When the (110) face of Ca2RuRhO6 (space group No. 12) (5.9 Å thin film) is calculated with WC, the theoretical band gap Eg is 0.00 eV.
When As at the P position in BaMg2P2O8 (space group No. 148) (dopant: As, 25%) is calculated with DFT (PBEsol), the theoretical largest gap near EF is 4.511 eV and the theoretical electronic gap between occupied and empty levels is 4.511 eV.
We ran r²SCAN+SOC on Ge at the Pd position in FeSi-type PdAl (1 out of 16) and found that its density of electronic states g(E) within roughly 0.4 eV on either side of the Fermi level is 0.204 states/eV per atom.
When S at the P position in ordered Ga0.75Al0.25P0.5As0.5 (space group No. 42) (1 out of 8) is calculated with BEEF-vdW, the theoretical largest gap near EF is 1.156 eV and the theoretical electronic gap between occupied and empty levels is 0.000 eV.
When Ni at the Ta position in rhombohedral Ba2BiTaO6 (1 out of 4) is calculated with r²SCAN+rVV10, the substitution energy E_sub is 8.73 eV.
When Mn2Co21B6 (space group No. 225) is calculated with DFT (PBEsol), the ΔEf is -0.20 eV atom⁻¹.
We ran mBEEF on ordered In0.4Al0.6As (space group No. 8) and found that its hole conductivity effective mass (directional harmonic mean) is 0.215 mₑ.
We ran DFT-LDA on the (010) face of Ti3S (space group No. 63) (9.2 Å thin film) and found that its WF is 4.24 eV.
When beta-silver gallate is calculated with r²SCAN+rVV10 (remark: doubtful: it includes the strain energy of another functional's geometry), the ΔEf is -1.36 eV atom⁻¹.
We ran DFT (PBEsol) on As at the Sb position in A15 V3Sb (space group No. 223) (1 out of 8) and found that its substitution energy E_sub is -0.83 eV.
When K2CuVSe4 (space group No. 70) is calculated with PET-OMat-S (machine-learned potential), the cell volume per atom is 28.5 Å³ per atom. Experimentally, it has a volume of 27.39 Å³/atom (293 K, diffraction).
We ran hybrid DFT (HSE06) on a neutral Ge antisite on the Sn site (site 4 of 5) in Sn5Ge2Si5 (space group No. 156) (36-atom cell, μi = μi(pure element)) (remark: doubtful: it includes the strain energy of another functional's geometry) and found that its formation energy E_f is -0.13 eV.
We ran DFT (r2SCAN) on Ge at the In position in ScInMn2O6 (space group No. 146) (1 out of 4) and found that its lattice parameter a is 5.206 Å, its c lattice constant is 14.06 Å, its ⟨dNN⟩ (dopant site, 6-fold coordination) is 1.941 Å and its ΔV_atom/V_atom is -0.457 %.
When the (10-11) surface of Ti2Au2C (space group R-3m) (5.2 Å film) is calculated with r²SCAN+SOC, the WF is 3.89 eV.
We ran rMS-RPBEl on TiB (titanium monoboride) (space group No. 63) and found that its theoretical band gap Eg is 0.00 eV. When TiB (Pnma) is measured, the band gap is 0 eV (a metal, no gap).
We ran DFT (r2SCAN) on Hf at the Bi position in SrBi2O6 (space group No. 162) (1 out of 6) and found that its theoretical largest gap near EF is 1.770 eV and its theoretical electronic gap between occupied and empty levels is 0.000 eV. In experiments on undoped SrBi2O6 (PbSb2O6 type, P-31m), the band gap is 1.93 eV.
When the (311) surface of L12 Pt3Sn (space group Pm-3m) (6.0 Å film) is calculated with vdW-DF2 (remark: doubtful: it includes the strain energy of another functional's geometry), the surface formation energy is 0.83 J/m^2.
When Y at the Sr position in SrMg6Ag2 (space group No. 123) (1 out of 4) is calculated with DFT (PBEsol), the substitution energy E_sub is 0.23 eV.
When Ca5In (space group No. 2) is calculated with DFT (PBEsol), the density of electronic states g(E) within roughly 0.4 eV on either side of the Fermi level is 0.947 states/eV per atom.
We ran DFT (r2SCAN) on VMoSiGe3 (space group No. 8) and found that its density ρ is 7.592 g cm⁻³, its mean nearest-neighbour (NN) spacing is 2.618 Å, its lattice parameter a is 8.089 Å, its lattice constant b is 4.613 Å, its c lattice constant is 9.212 Å and its lattice angle β of the conventional cell is 90.10 deg.
We ran hybrid DFT (HSE06) on a neutral interstitial Li atom in zincblende magnesium monosulfide (supercell of 54 atoms) and found that its theoretical largest gap near EF is 4.391 eV and its theoretical electronic gap between occupied and empty levels is 0.000 eV.
We ran DFT (PBEsol) on HfTi2N (space group No. 65) and found that its density of electronic states g(E) within roughly 0.2 eV on either side of the Fermi level is 0.411 states/eV per atom, its avg. Fermi velocity vF is 3.723 10⁵ m/s, its Voigt–Reuss–Hill shear modulus is 97.62 GPa, its Young's modulus (Voigt–Reuss–Hill average) is 242.5 GPa, its Poisson's ratio from the Hill-averaged bulk and shear moduli is 0.242 and its longitudinal acoustic velocity (polycrystalline average) is 5.889 km/s.
We ran DFT (PBEsol) on the (110) face of CaAg2TeSe4 (space group No. 74) (11.3 Å thin film) and found that its density of electronic states g(E) within roughly 0.2 eV on either side of the Fermi level is 0.425 states/eV per atom.
We ran hybrid DFT (HSE06) on Sc5In3N8 (space group Fmm2) and found that its theoretical largest gap near EF is 2.531 eV and its theoretical electronic gap between occupied and empty levels is 2.531 eV.